DFT (PBEsol) gives CrB-type YGe (+0.8% biaxial strain parallel to (001)) a lowest zone-center optical phonon frequency (negative if imaginary) of 105.7 cm⁻¹.
DFT (r2SCAN) gives orthorhombic MgAg$_2$SiS$_4$ in Pmn2$_1$ a S-wave velocity of the polycrystalline material of 2.118 km/s and a θ$_D$ from elastic constants of 255.1 K.
DFT (PBEsol) predicts that tetragonal CuTl$_3$As$_2$Se$_2$ in P$\bar{4}$m2 (remark: without LO-TO splitting) has a top zone-centre optical mode of 185 cm⁻¹.
DFT (r2SCAN) gives trigonal Ga$_2$Al$_2$AsSb$_3$ in P3m1 (-1% biaxial strain parallel to (11$\bar{2}$0)) a density of states within about 0.2 eV of the Fermi energy of 0.024 states/eV per atom, an energy difference ΔE with respect to the unstrained lattice of 2.141 meV atom⁻¹ and a mean in-plane stress σ$_∥$ (positive = tensile) of -1.250 GPa.
r2SCAN+D4 predicts that monoclinic InAl$_3$Sb$_2$As$_2$ in Cm (+0.8% biaxial strain parallel to (010)) has an atomic volume of 27.4 Å³/atom.
DFT (PBEsol) predicts that monoclinic Rb$_2$H$_2$Te in C2/c (+0.8% biaxial strain parallel to (100)) (remark: without LO-TO splitting) has a top zone-centre optical mode of 4056 cm⁻¹.
DFT (PBEsol) predicts that Pb₅SSeTe₃ in R3m has an electron band mass of 0.12 m_0.
DFT (r2SCAN) predicts that Na3WO3F3 in R3 (+2.4% uniaxial strain along [0001]) has a lowest zone-center optical phonon frequency (negative if imaginary) of 130.1 cm⁻¹, a ⟨ε$_∞$⟩ of 2.376, a long-wavelength refractive index n$_∞$ averaged over polarisation directions of 1.541 and a Δn (n$_e$ − n$_o$) of -0.080.
HLE16 predicts that hexagonal NaBrF$_2$ in P6$_3$/mmc has a ⟨ε$_∞$⟩ of 2.049 and a long-wavelength refractive index n$_∞$ averaged over polarisation directions of 1.431.
DFT (r2SCAN) predicts that triclinic InB$_4$PSb$_3$As in P1 has a ⟨ε$_∞$⟩ of 13.35 and a long-wavelength refractive index n$_∞$ averaged over polarisation directions of 3.653.
AM05 predicts that Mg2ZnO3 in Cmc21 has a ΔE$_{mix}$ vs. P63mc ZnO and P63mc MgO of -5.761 meV atom⁻¹.
DFT (r2SCAN) predicts that cubic MgTaRu$_2$ in Fm$\bar{3}$m has a cell length a of 6.225 angstrom, a D$_{calc}$ of 11.22 g/cc and an average nearest-neighbor distance of 2.695 angstrom.
DFT (PBEsol) predicts that NaCl-type SnSe (-4.5% [111] uniaxial strain) has an atomic volume of 25.9 Å³/atom. Measurements on unstrained SnSe (Fm-3m) find a volume of 27.27 Å³/atom (diffraction).
DFT (PBEsol) gives tetragonal Hf$_4$PtPd in P4/mmm (-2.4% [001] uniaxial strain) an atomic volume of 18.7 Å³/atom.
SevenNet-l3i5 (machine-learned potential) predicts that monoclinic InAl$_4$Sb$_4$P in Cm has a ΔH$_f$ of -0.21 eV per atom.
BEEF-vdW gives orthorhombic CaAuLi in Imm2 (at 3 gigapascals) a density of states within about 0.2 eV of the Fermi energy of 0.471 states/eV per atom.
TM predicts that Pt4Si in I4/m has a density of states within about 0.2 eV of the Fermi energy of 0.841 states/eV per atom.
r2SCAN+rVV10 gives trigonal Ge$_3$S$_3$Se$_2$Te in P3m1 a density of states within about 0.2 eV of the Fermi energy of 0.337 states/eV per atom.
DFT (PBEsol) gives rhombohedral Hf$_3$Ge$_3$N$_8$ in R$\bar{3}$m (-1.5% biaxial strain parallel to (11$\bar{2}$0)) (remark: without LO-TO splitting) a top zone-centre optical mode of 859 cm⁻¹.
DFT (PBEsol) predicts that tetragonal K$_4$Li$_4$SeS$_3$ in I4mm has an atomic volume of 21.7 Å³/atom.
MACE-MPA-0 (machine-learned potential) predicts that tetragonal Ba$_2$Ta$_2$Se$_2$OF$_2$ in I4/mmm has a single-crystal elastic constant C44 of 40.66 GPa, a polycrystalline Poisson's ratio ν (Hill average) of 0.310, a speed of sound (longitudinal, polycrystalline) of 4.123 km/s, a S-wave velocity of the polycrystalline material of 2.162 km/s and a θ$_D$ from elastic constants of 264.4 K.
LDA+SOC gives tetragonal BaCo$_2$Sn$_2$ in I4/mmm a magnetic moment per atom of 0.14 μ_B/atom.
PET-OMAD-S (machine-learned potential) predicts that L12 TaRh3 in Pm-3m (+1.2% uniaxial strain along [001]) has an energy difference ΔE with respect to the unstrained lattice of 1.803 meV atom⁻¹ and a tension-positive uniaxial stress of 3.457 GPa.
MACE-MPA-0 (machine-learned potential) predicts that rhombohedral Ge$_4$CuSSe$_4$ in R3m has a lowest zone-center optical phonon frequency (negative if imaginary) of 13.60 cm⁻¹.